Calculations on NaClF4 in C2/m with DFT (r2SCAN) yield a bulk modulus of 29 GPa. Calculations on LiAc₂FeO₆ in No. 225 with r2SCAN+U yield a bulk modulus of 150 GPa. Calculations on BaAu₈As in No. 71 with DFT (r2SCAN) yield a bulk modulus of 87 GPa. Calculations on K₂Na₁₃Bi₅ in No. 71 with r2SCAN+rVV10 yield a bulk modulus of 21 GPa. Calculations on KRuIrSb2 in P4/nmm with DFT (r2SCAN) yield a bulk modulus of 40 GPa. Calculations on MnIr₃Si₂ in No. 11 with DFT (r2SCAN) yield a bulk modulus of 192 GPa. Calculations on Os₉Cu in No. 187 with DFT (PBE) yield a bulk modulus of 349 GPa. Calculations on Rb₃NaBe₂F₈ in No. 164 with DFT (r2SCAN) yield a bulk modulus of 37 GPa. Calculations on O3-LiVO₂ with r2SCAN+U yield a bulk modulus of 130 GPa. Calculations on ScZrCo₂Ga₂ in No. 31 with DFT (PBE) yield a bulk modulus of 130 GPa. Calculations on V₂CoB₂ in No. 71 with DFT (r2SCAN) yield a bulk modulus of 291 GPa. Calculations on CrBr₃ in No. 221 with r2SCAN+U yield a bulk modulus of 37 GPa. As measured, CrBr3 (rhombohedral layered, ambient-pressure phase, R-3) has a bulk modulus of 23 GPa (300 K, high-pressure X-ray powder diffraction).